* cotunnite-type SnCl2, Al dopant on a Sn site (Al_Sn), 1 out of 8: HSE06@PBE calculated widest DOS gap near the Fermi level EF 1.895 eV, calculated energy gap between occupied and unoccupied states 0.962 eV, cell spin magnetic moment 1 μB, maximum site-projected spin moment 0.135 μB; vs measured: undoped SnCl2 (Pnma): band gap 3.9 eV
* Cs2MoF6 (P-3m1), Rb substituting for Cs, 1 in 6: HSE (remark: doubtful: the cells may differ in a second way, such as a distortion that only some of them made, so their differences needn't come from the stated change) calculated widest DOS gap near the Fermi level EF 3.928 eV, calculated energy gap between occupied and unoccupied states 2.354 eV
* ilmenite ZnSnO3, Co dopant on a Zn site (Co_Zn), 12.5% Co doping: HSE calculated widest DOS gap near the Fermi level EF 2.562 eV, calculated energy gap between occupied and unoccupied states 2.562 eV, cell spin magnetic moment 3 μB, maximum site-projected spin moment 2.696 μB; vs measured: undoped ZnSnO3 (R-3): band gap 3.7 eV (powder, optical absorption)
* GaAl5Sb6 (Pmm2), neutral Al-on-Ga antisite defect (Al_Ga), calculated in a cell of 48 atoms: HSE calculated widest DOS gap near the Fermi level EF 1.631 eV, calculated energy gap between occupied and unoccupied states 1.631 eV
* MgZn2S2Te (P3m1): AM05 calculated widest DOS gap near the Fermi level EF 0.708 eV, calculated energy gap between occupied and unoccupied states 0.708 eV
* KAuCl2 (P63/mmc): HSE calculated widest DOS gap near the Fermi level EF 5.001 eV, calculated energy gap between occupied and unoccupied states 5.001 eV
* KTaO3 (Cmmm): GGA-PBEsol calculated widest DOS gap near the Fermi level EF 2.188 eV, calculated energy gap between occupied and unoccupied states 2.188 eV; vs measured: KTaO3 (perovskite, Pm-3m): band gap 3.5 eV (approximate)
* monoclinic AlNbO4: r2SCAN+rVV10 calculated widest DOS gap near the Fermi level EF 4.035 eV, calculated energy gap between occupied and unoccupied states 4.035 eV
* CaF2 (P-62m), neutral vacant F site (Va_F) (4-fold site), calculated in a cell of 54 atoms: r2SCANh calculated widest DOS gap near the Fermi level EF 6.521 eV, calculated energy gap between occupied and unoccupied states 2.098 eV, cell spin magnetic moment 1 μB, maximum site-projected spin moment 0.067 μB; vs measured: undoped CaF2 (Fm-3m): band gap 11.6 eV (band edge from absorption shoulder above the 11.2 eV exciton peak, VUV optical spectroscopy)
* CaZr2TeO8 (Cmmm), P dopant on an O site (P_O) (next to 1 Ca, 1 Te and 1 Zr), 1 out of 16: HSE calculated widest DOS gap near the Fermi level EF 2.125 eV, calculated energy gap between occupied and unoccupied states 2.125 eV, cell spin magnetic moment 1 μB, maximum site-projected spin moment 0.190 μB
* CaWO4 (I4_1/a), Sb dopant on a W site (Sb_W), 12.5% Sb doping: N12-SX calculated widest DOS gap near the Fermi level EF 5.331 eV, calculated energy gap between occupied and unoccupied states 0.000 eV, cell spin magnetic moment 1 μB, maximum site-projected spin moment 0.116 μB
* beta-PtO2 (Pnnm), Ge dopant on a Pt site (Ge_Pt), 1 out of 8: GW (G₀W₀@r2SCAN) (remark: doubtful: the step to a band edge, which was taken from another method's bands, may not hold here) calculated widest DOS gap near the Fermi level EF 1.621 eV, calculated energy gap between occupied and unoccupied states 1.621 eV; vs measured: PtO2 (P-3m1): band gap 1.3 eV (film, optical)
* In2Ga2Al3N7 (Cm), neutral Ga-on-Al antisite (site 1 of 3), 28-atom cell: MVS calculated widest DOS gap near the Fermi level EF 2.005 eV, calculated energy gap between occupied and unoccupied states 2.005 eV
* BaMg2As2O8 (R-3): HISS calculated widest DOS gap near the Fermi level EF 7.154 eV, calculated energy gap between occupied and unoccupied states 7.154 eV
* GeC (P2/m), neutral O interstitial defect (O_i), calculated in a cell of 32 atoms: HSE12s calculated widest DOS gap near the Fermi level EF 0.568 eV, calculated energy gap between occupied and unoccupied states 0.568 eV
* BaSrS2O8 (P-3m1), Cl dopant on an O site (Cl_O) (1-fold site), 1 out of 24: rMS-RPBEl calculated widest DOS gap near the Fermi level EF 3.122 eV, calculated energy gap between occupied and unoccupied states 1.333 eV
* In3Al2AsSb4 (C2): HSE calculated widest DOS gap near the Fermi level EF 0.778 eV, calculated energy gap between occupied and unoccupied states 0.778 eV
* HMnNiO3 (Cmc21): r²SCAN calculated widest DOS gap near the Fermi level EF 1.608 eV, calculated energy gap between occupied and unoccupied states 1.608 eV
* Sc2InGa2N5 (R-3m): GGA-PBEsol calculated widest DOS gap near the Fermi level EF 0.915 eV, calculated energy gap between occupied and unoccupied states 0.915 eV
* Sr3Sc2O5Te (P4/mmm), P dopant on an O site (P_O) (4-fold site), 5% P doping: HSE calculated widest DOS gap near the Fermi level EF 2.187 eV, calculated energy gap between occupied and unoccupied states 0.714 eV, cell spin magnetic moment 1 μB, maximum site-projected spin moment 0.463 μB
* rhombohedral BiAlO3, As dopant on an Al site (As_Al), 1 out of 8: vdW-DF3-opt1 calculated widest DOS gap near the Fermi level EF 1.806 eV, calculated energy gap between occupied and unoccupied states 1.806 eV
* Pb2CdS3 (Immm), neutral vacant S site (Va_S) (site 2 of 2), calculated in a cell of 30 atoms: HSE calculated widest DOS gap near the Fermi level EF 0.419 eV, calculated energy gap between occupied and unoccupied states 0.419 eV
* In2GaAlAs4 (I-42m), Si dopant on a Ga site (Si_Ga), 1 out of 5: r2SCAN+rVV10 calculated widest DOS gap near the Fermi level EF 0.736 eV, calculated energy gap between occupied and unoccupied states 0.000 eV
* Al6C3N2 (R-3m): HSE calculated widest DOS gap near the Fermi level EF 0.415 eV, calculated energy gap between occupied and unoccupied states 0.415 eV
* Cu2B2SSe3 (C2), P dopant on a S site (P_S), 1 out of 4: HSE calculated widest DOS gap near the Fermi level EF 1.574 eV, calculated energy gap between occupied and unoccupied states 0.383 eV, cell spin magnetic moment 1 μB, maximum site-projected spin moment 0.161 μB
* CuSiO3 (Pmma), Te dopant on a Cu site (Te_Cu), 1 out of 8: DSH (remark: not the ground state; doubtful) calculated widest DOS gap near the Fermi level EF 3.208 eV; vs measured: undoped CuSiO3 (dehydrated dioptase, R-3): band gap 3.52 eV (powder, 300 K, UV-VIS reflectance)
* CdZn3Sn2O8 (R-3m), neutral vacant O site (Va_O) (next to 1 Cd, 1 Sn and 2 Zn), calculated in a cell of 28 atoms: GGA-PBEsol calculated widest DOS gap near the Fermi level EF 0.472 eV, calculated energy gap between occupied and unoccupied states 0.472 eV
* melilite-type Ba2MgGe2O7, In dopant on a Ge site (In_Ge), 1 out of 4: PBE0 calculated widest DOS gap near the Fermi level EF 2.836 eV, cell spin magnetic moment 1 μB, maximum site-projected spin moment 0.834 μB
* WSSe, nanosheet: TASK calculated widest DOS gap near the Fermi level EF 1.833 eV, calculated energy gap between occupied and unoccupied states 1.833 eV
* Hf2TiS5Se, neutral Se-on-S antisite defect (Se_S) (site 2 of 5) in a sheet, calculated in a cell of 27 atoms: HSEsol calculated widest DOS gap near the Fermi level EF 1.313 eV, calculated energy gap between occupied and unoccupied states 1.313 eV
* GeSb4S7 (P-3m1), neutral vacant S site (Va_S) (site 3 of 4), calculated in a cell of 36 atoms: r2SCAN50 (remark: doubtful) calculated widest DOS gap near the Fermi level EF 2.211 eV, calculated energy gap between occupied and unoccupied states 2.211 eV
* MgGeAs2 (I-42d), Co dopant on a Mg site (Co_Mg), 1 out of 8: HSEsol calculated widest DOS gap near the Fermi level EF 1.341 eV, calculated energy gap between occupied and unoccupied states 1.341 eV, cell spin magnetic moment 3 μB, maximum site-projected spin moment 2.528 μB